First-principles data

[hybrid DFT (HSE06)] monoclinic Al3Ga2P5 (No. 8): calculated E_gap = 2.28 eV
[DD-RSH-CAM] rhombohedral Al2HfMgO6 (No. 146), keeping the MgSc2HfO6 lattice: calculated E_gap = 7.25 eV
[DFT-PBEsol] orthorhombic LaMn2Os2P4Y (No. 21): calculated E_gap = 0.00 eV
[DFT-PBEsol] orthorhombic CuMn5 (No. 65) (remark: doubtful): calculated E_gap = 0.00 eV
[DFT-PBEsol] rhombohedral Al2B4Hf3 (No. 155), uniaxial [1-100] strain of +0.8%: calculated E_gap = 0.00 eV
[hybrid DFT (HSE06)] rhombohedral GeSi3Sn6 (No. 160): calculated E_gap = 0.00 eV
[vdW-DF3-opt1] orthorhombic BGaNP (No. 26), -3.6% axial strain along [100] at fixed cross-section: calculated E_gap = 0.26 eV
[hybrid DFT (HSE06)] Cd3Sn3S2Se4 (P-3m1): calculated E_gap = 0.00 eV
[rMS-RPBEl] tetragonal Ni2PdZn (No. 123): calculated E_gap = 0.00 eV
[AM05+SOC] orthorhombic Ge2Pb2Sn (No. 44): calculated E_gap = 0.00 eV
[SCAN0] cubic FNa3Te (No. 221), uniaxial [111] strain of +3.6%: calculated E_gap = 4.19 eV
[DFT-PBEsol] trigonal OTi6 (No. 162), +2% biaxial strain parallel to (11-20), zero out-of-plane strain: calculated E_gap = 0.00 eV
[evGW0@PBEsol] tetragonal SnSr4Te5 (No. 139), uniaxial [001] strain of -1.5%: calculated E_gap = 1.28 eV
[mTASK] trigonal O6PbRaSe (No. 149), keeping the RaPbTeO6 lattice: calculated E_gap = 2.12 eV
[HSE06+D3(BJ)] tetradymite-type Sb2SeTe2 (R-3m), at 1 GPa (remark: doubtful: the gap is so narrow that the bands may be crossed or inverted): calculated E_gap = 0.08 eV [measured: Sb2SeTe2 (R-3m) at ambient pressure: band gap = 0.34 eV (296 K, optical transmission)]
[DFT (LDA)] rhombohedral La2STe2 (No. 166): calculated E_gap = 0.99 eV
[hybrid DFT (HSE06)] trigonal GaIn2NSb2 (No. 156), under biaxial strain of +1.5% in the (11-20) plane: calculated E_gap = 0.00 eV
[MS2] hexagonal BP (No. 187): calculated E_gap = 0.00 eV [measured: BP (F-43m): band gap = 2.0 eV (298 K)]
[DFT (r2SCAN)] hexagonal BaMgOPo (No. 186): calculated E_gap = 2.37 eV
[hybrid DFT (HSE06)] monoclinic LaO6Sr2Ta (No. 12): calculated E_gap = 5.16 eV
[WC] 4H-Ge (No. 194), uniaxial [11-20] strain of -2.4%: calculated E_gap = 0.00 eV
[DFT-PBEsol] orthorhombic NPtV3 (No. 47): calculated E_gap = 0.00 eV
[DFT (r2SCAN)] monoclinic NbNiPt (No. 15), under biaxial strain of +1.5% in the (001) plane: calculated E_gap = 0.00 eV
[DFT (r2SCAN)] rhombohedral BiF6Tl (No. 148), under biaxial strain of +2.4% in the (10-10) plane: calculated E_gap = 2.92 eV
[DFT (r2SCAN)] ZnIn2SnSb4 (I-42m) (remark: doubtful: the gap is so narrow that the bands may be crossed or inverted): calculated E_gap = 0.04 eV
[revPBE0] hexagonal O3Te (No. 182): calculated E_gap = 2.60 eV [measured: O3Te (VF3-type rhombohedral (phase I, beta-O3Te), R-3c): band gap = 3.25 eV (powder)]
[optPBE-vdW] cubic Laves phase LaRu2: calculated E_gap = 0.00 eV [measured: band gap = 0 eV (Laves, a metal, no gap)]
[hybrid DFT (HSE06)] trigonal BrCs3F2 (No. 164), keeping the Cs3F2Cl lattice: calculated E_gap = 5.58 eV
[r2SCAN-L] trigonal C5Si3Ti2 (No. 156): calculated E_gap = 1.31 eV
[hybrid DFT (HSE06)] rhombohedral InSr5 (No. 155): calculated E_gap = 0.00 eV
[hybrid DFT (HSE06)] tetragonal S2SeZn3 (No. 119), under biaxial strain of -0.5% in the (100) plane: calculated E_gap = 2.96 eV
[GW (G₀W₀@PBE)] rhombohedral La2O6SrTi (No. 148): calculated E_gap = 5.14 eV